Calculated properties

1. B2 CoFe (Pm-3m): DFT (PBE) density of states N(E) averaged over approximately E$_{F}$ ± 0.2 eV 0.580 states/eV per atom, Fermi velocity averaged over the Fermi surface 4.524 10⁵ m/s, electron spin polarization in an energy window around E$_{F}$ -48.16 %, maximum spin magnetic moment on a single atom 2.715 μB; vs experiment: ordered moment 3 μB (CuZn type, for Fe, ordered state)
2. Ba2SrZr3O9 (Cmmm): rigid-ion Morse (force field) G$_{Hill}$ 102.5 GPa, modulus of elasticity (Hill average) 258.7 GPa, Poisson's ratio (Hill) 0.261, isotropic aggregate V$_{P}$ 7.337 km/s, polycrystalline transverse sound velocity 4.170 km/s, Debye temperature from elastic wave velocities 564.1 K
3. Si$_{2}$CGe (#6), +0.8% uniaxial strain along [001]: DFT (PBEsol) lattice constant a 5.765 Å, lattice parameter b 3.451 Å, lattice parameter c 6.183 Å, volumetric mass density 3.801 g cm⁻³, mean nearest-neighbor separation 2.054 Å, shortest center-to-vertex distance in the Si coordination polyhedron 1.919 Å
4. AuSbV$_{2}$O$_{7}$ (#5), +3% biaxial strain in the (001) plane: mBJ calculated E$_{gap}$ 1.92 eV
5. scandium orthoniobate (ScNbO$_{4}$) (#31): DFT (PBEsol) longest O–X distance (X = first-shell neighbor) 2.140 Å
6. NbZr$_{2}$MoB$_{8}$ (#47): AM05 density of states N(E) averaged over approximately E$_{F}$ ± 0.4 eV 0.291 states/eV per atom
7. cadmium indium selenide (CdIn$_{2}$Se$_{4}$) (#121): DFT (PBEsol) calculated direct gap E$_{g}$,dir 0.675 eV; vs experiment: CdIn2Se4 (α, P-42m): smallest direct gap 1.65 eV (thermoreflectance)
8. CdSn$_{2}$Se$_{2}$Te (#44): DFT (PBEsol) enthalpy of formation -0.37 eV/atom
9. SnPbSi$_{6}$ (#160): DFT-LDA G$_{Hill}$ 40.74 GPa, modulus of elasticity (Hill average) 103.1 GPa, elastic stiffness c11 135.9 GPa, elastic stiffness c12 48.06 GPa, elastic stiffness c13 40.07 GPa, elastic stiffness c33 130.5 GPa
10. Ge2ZrTiO6 (P4/mmm), on the lattice of Sn2ZrTiO6: DFT (PBEsol) calculated direct gap E$_{g}$,dir 1.367 eV
11. PbS, sheet: DFT (PBEsol) electron affinity 2.90 eV
12. elemental iron (Fe) (#225): DFT (PBEsol) (remark: doubtful) average volume per atom 9.8 A^3/atom; vs experiment: Fe (Im-3m): volume 11.64 Å³/atom (10 K, diffraction)